Calculations on Cd7Sn (P4/mmm) with PBE yield a ΔH_f of 0.00 eV per atom.
Calculations on a sheet of Re2S3Se with PBE (remark: doubtful) yield a WF of 4.65 eV.
With PBEsol, we obtain for tetragonal ordered PbZr0.5Ti0.5O3 (P4mm) a ΔH_f of -2.49 eV per atom.
With PBEsol, we obtain for Ga4PAs3 (Amm2) a lowest zone-centre optic mode frequency (negative when imaginary) of 60.21 cm-1.
With LAK, we obtain for trigonal Zr4Fe6AlSb (P-3m1) (spin-restricted) an electronic density of states near the Fermi level (within about 0.4 eV) of 1.395 states/eV per atom.
Calculations on cubic AlB3P4 (P-43m) (uniaxial strain ∥ [111]: +1.5%, transverse dimensions constant) with GFN1-xTB (tight binding) yield a computed band-gap energy of 0.43 eV.
Calculations on tetragonal ordered Hf0.5Zr0.5O2 (P-4m2) (P = 3 GPa) with PBE yield an average volume per atom of 11.2 Å³/atom.
Calculations on Mo4SSe7 (Cm) (-1.6% uniaxial strain along [010]) with GFN1-xTB (tight binding) (remark: doubtful: it relaxed to a cell whose proportions differ from the given one's by over 8%) yield a m_e* of 0.95 m_0.
Calculations on orthorhombic TiWSi4 (Cmmm) with r²SCAN yield a density ρ of 6.959 g/cm^3, an average nearest-neighbor distance ⟨d_NN⟩ of 2.619 Å, a unit-cell edge length a of 4.550 Å, a b-axis lattice constant of 7.954 Å, a unit-cell edge length c of 4.537 Å and an avg. NN distance at the Ti site (10 neighbors) of 2.632 Å.
Calculations on Rb2PtC2 (P-3m1) with PBE (remark: without LO-TO splitting) yield a highest-frequency Γ mode without LO–TO splitting of 1777 cm-1. Experimentally, it has a highest zone-centre phonon of 1833 cm⁻¹ (powder, Raman).
Calculations on trigonal ordered MgS0.5Te0.5 (P3m1) with r²SCAN yield a ΔH_f of -1.29 eV per atom.
Calculations on ScInGa2O6 (R3) with LAK yield a computed lowest direct bandgap of 3.962 eV.
Calculations on monoclinic Na2NiSiO4 (Pc) with PBE+U yield a unit-cell edge length a of 5.299 Å, a b-axis lattice constant of 5.689 Å, a unit-cell edge length c of 8.694 Å and a cell angle beta (conventional cell) of 127.4 deg.
With PET-OMat-S (machine-learned potential), we obtain for monoclinic PdNiGeSi (Pm) (+1.5% biaxial strain parallel to (001)) an average volume per atom of 14.5 Å³/atom.
Calculations on cubic Al4PN3 (P-43m) with PET-OMAD-S (machine-learned potential) yield an average volume per atom of 12.7 Å³/atom.
With PBE, we obtain for orthorhombic HfTi2VO8 (Pmmm) (-2% uniaxial deformation along [001]) a net spin moment of 0.08 μ_B/atom.
With PET-MAD-S 1.6 (machine-learned potential), we obtain for ScInAl4N6 (Cm) (+0.75% biaxial strain in the (010) plane) an average volume per atom of 11.8 Å³/atom.
Calculations on rhombohedral SrHfNi2Sb2 (R3m) with PBE yield an electronic density of states near the Fermi level (within about 0.2 eV) of 0.255 states/eV per atom.
With PET-OMAD-S (machine-learned potential), we obtain for a sheet of GeSnS4 a lowest zone-centre optic mode frequency (negative when imaginary) of 83.50 cm-1.
Calculations on a 2D form of PbTl2GeTe2 (uniaxial strain ε_xx = +2.4%, x ∥ shortest lattice vector) with PBE (remark: doubtful) yield a WF of 5.16 eV.
With PBEsol, we obtain for trigonal LuYbAl2O6 (P-3m1) (remark: 4f levels left out) a hole effective mass (harmonic mean over directions) of 1.087 m_0.
Calculations on monoclinic Sn5Ge (Cm) (+2.4% biaxial strain parallel to (010)) with PBE yield an average volume per atom of 36.0 Å³/atom.
With r2SCAN+D3(BJ), we obtain for trigonal Bi2Sb4Te9 (P-3m1) (-3% biaxial strain parallel to (0001)) an out-of-plane strain normal to (0001) of 3.341 %.
Calculations on Sn2GeTe3 (P-3m1) with PBEsol yield a ΔH_f of -0.21 eV per atom.